* ordered Mg0.5Zn0.5S in R3m, rhombohedral, -1.5% biaxial strain in the (0001) plane: DFT-r2SCAN energy relative to the unstrained structure 4.231 meV per atom, mean in-plane normal stress in the tension-positive convention -2.106 GPa
* NiAs-type BaO in P63/mmc, -3% biaxial strain in the (11-20) plane, other dimensions held: rigid-ion Morse (force field) (remark: without LO-TO splitting) highest phonon wavenumber at q = 0 (without LO–TO splitting) 504 cm-1; vs expt.: unstrained BaO (Fm-3m): highest zone-centre phonon 146 cm⁻¹ (infrared TO mode)
* Al2Li2SeTe3 in C2, monoclinic: CAM-B3LYP mean atomic volume 28.3 Å^3/atom
* AgHf2NZr in P4/mmm, tetragonal: DFT-PBEsol formation energy from the elements -0.82 eV per atom
* Ti3MoSi2 in P-3m1: PET-OMat-S (machine-learned potential) C44 47.99 GPa, Poisson's ratio (Voigt–Reuss–Hill average) 0.330, longitudinal sound velocity v_l (polycrystalline) 6.628 km/s, transverse wave speed c_T in a polycrystalline solid 3.338 km/s, Debye temperature from elastic wave velocities 453.2 K
* PbBe2ZnSe4 in Pm: DFT-HSE06 crystal density 5.492 g/cm³, mean distance to the closest neighbouring atom 2.342 angstrom, lattice parameter a 6.603 angstrom, length of lattice vector b 3.836 angstrom, unit-cell parameter c 7.271 angstrom, ∠(a, c) of the conventional cell 95.33 degrees
* O6PbSn3 in R3, rhombohedral: SevenNet-0 (machine-learned potential) formation energy from the elements -1.26 eV per atom
* ordered Si0.5Sn0.25Ge0.25 in Cc, monoclinic, -2% uniaxial strain along [001]: LAK energy relative to the unstrained structure 4.225 meV per atom, stress along the uniaxial loading direction (positive for tension) -2.713 GPa
* Ba2CaCl6 in P-62m, on the lattice of Ba2SrCl6: DFT-HSE06 calculated minimum direct energy gap 5.651 eV
* L12 GeNi3 in Pm-3m, cubic: DFT-r2SCAN mean atomic volume 11.0 Å^3/atom
* CGe5Si2 in P3m1, trigonal: DFT-r2SCAN calculated E_gap 0.00 eV
* chalcopyrite AgInSe2, -4.5% uniaxial strain along [110], other dimensions held: GAM calculated E_gap 0.27 eV; vs expt.: unstrained AgInSe2 (chalcopyrite, I-42d): band gap 1.24 eV (direct)
* tetragonal GeO2: DFT-HSE06 crystal density 6.247 g/cm³, mean distance to the closest neighbouring atom 1.872 angstrom, lattice parameter a 4.409 angstrom, unit-cell parameter c 2.862 angstrom, minimum nearest-neighbour distance for Ge 1.872 angstrom; vs expt.: density 6.239 g/cm³ (α, tetragonal, 293 K), a = 4.394, c = 2.852 Å (rutile)
* Ge4MnSSe4 in R3m, rhombohedral: PET-OMat-S (machine-learned potential) (remark: not the ground state) C11 51.45 GPa, C12 50.96 GPa, C13 18.64 GPa, C33 33.96 GPa, C44 -23.87 GPa
* BaSr3O4 in Cmmm: SCAN+rVV10 formation energy from the elements -3.01 eV per atom
* AlGaNP in R3m, rhombohedral: MACE-MPA-0 (machine-learned potential) formation energy from the elements -0.46 eV per atom
* SSeTeY2 in Imm2, orthorhombic: DFT-PBEsol highest zone-center phonon frequency of the computed cell 261.8 cm-1, ΔE_mix vs. Immm Y2Se2Te and Immm Y2S2Te 11.05 meV per atom
* Cs2KRbPt2C4 in Cm: HSE12+SOC (remark: doubtful) electron effective mass 0.41 m₀
* CuK4O2RbSe in P4/mmm, tetragonal: DFT-PBEsol (remark: doubtful) average high-frequency dielectric constant 3.347, static refractive index n(0) averaged over directions 1.829
* Mg4CuGa in I422: DFT-PBEsol (remark: without LO-TO splitting) highest phonon wavenumber at q = 0 (without LO–TO splitting) 266 cm-1
* ordered ZnSe0.6Te0.4 in Imm2, orthorhombic: DFT-PBEsol transverse wave speed c_T in a polycrystalline solid 2.191 km/s, Debye temperature from elastic wave velocities 250.9 K
* Mo2MnVPt4 in Cmmm, on the lattice of Ta2MnVPt4: SevenNet-l3i5 (machine-learned potential) (remark: without LO-TO splitting) highest phonon wavenumber at q = 0 (without LO–TO splitting) 217 cm-1
* AlTiZnGa in Pmmm: DFT-r2SCAN formation energy from the elements -0.43 eV per atom
* AlV in P21/m, monoclinic: rev-vdW-DF2 density of states within about 0.2 eV of the Fermi energy 0.722 states/eV per atom, mean carrier speed at the Fermi energy 2.578 10⁵ m/s
* IrSrZn2 in R3m, rhombohedral, -4.5% biaxial strain in the (0001) plane, other dimensions held: SCAN density of states within about 0.2 eV of the Fermi energy 0.421 states/eV per atom, mean carrier speed at the Fermi energy 4.107 10⁵ m/s
* BaAu2Zn2 in I4/mmm: PET-OMAD-S (machine-learned potential) compression modulus 65 GPa
* Ag2Ga2TeSe3 in C2: MACE-MPA-0 (machine-learned potential) mean atomic volume 27.2 Å^3/atom
* Cd2Hg2MgTe5 in R3m, rhombohedral: PET-OMat-S (machine-learned potential) formation energy from the elements -0.42 eV per atom
* AsCa4ClTe2 in I4/mmm, tetragonal, on the lattice of Ca4SbTe2Cl: AK13 average high-frequency dielectric constant 4.874, static refractive index n(0) averaged over directions 2.208
* Ag4CaZn2 in I4/mmm, tetragonal: WC density of states within about 0.2 eV of the Fermi energy 0.353 states/eV per atom
* C4HfMoNb2 in P2/m, monoclinic: DFT-PBEsol mean atomic volume 11.0 Å^3/atom
* Co2RuSi2 in I4/mmm, +2% biaxial strain in the (001) plane, other dimensions held: DFT-HSE06 lowest ω_opt(Γ) (< 0 if imaginary) -115.2 cm-1